Task: estimate the PBEsol+U result for NiWO4 (P2/c, monoclinic) (+0.75% axial strain in the [001] direction).
Answer: average electron effective mass 1.16 m₀

Q: What does WC give for LiHgSnSb2 (P-4m2, tetragonal)?
A: The lowest optical phonon frequency at Γ (imaginary shown as negative) is 31.76 cm^-1.

In the lab, Fe3Ga (Pm-3m) shows a = 3.679 Å (diffraction).
Q: What does PBEsol give for L12 Fe3Ga (Pm-3m, cubic)?
A: The crystal density is 8.320 g/cm^3, the average nearest-neighbor distance is 2.558 Å, the cell length a is 3.618 Å and the mean Ga-site bond distance (CN = 12) is 2.558 Å.

Task: estimate the PET-OMat-S (machine-learned potential) result for PtMoCSn (P3m1, trigonal) (pressure: 12 GPa).
Answer: cell volume per atom 15.6 A^3/atom

Q: What does PBEsol give for BaPbZr2O6 (P4/mmm, tetragonal)?
A: The compression modulus is 166 GPa.

Task: estimate the SCAN result for MnSe (P6_3/mmc, hexagonal).
Answer: maximum site-projected spin moment 4.194 μB

In experiments on GeSb2Te4 (phase not stated), the formation enthalpy is -92 kJ/mol, or -0.136 eV/atom.
Q: What does PET-MAD-S 1.6 (machine-learned potential) give for GeSb2Te4 (I-4m2, tetragonal)?
A: The heat of formation is 0.01 eV per atom.

Task: estimate the PBE result for cotunnite-type PbF2.
Answer: harmonic average of the effective mass of holes over crystal directions 1.752 m₀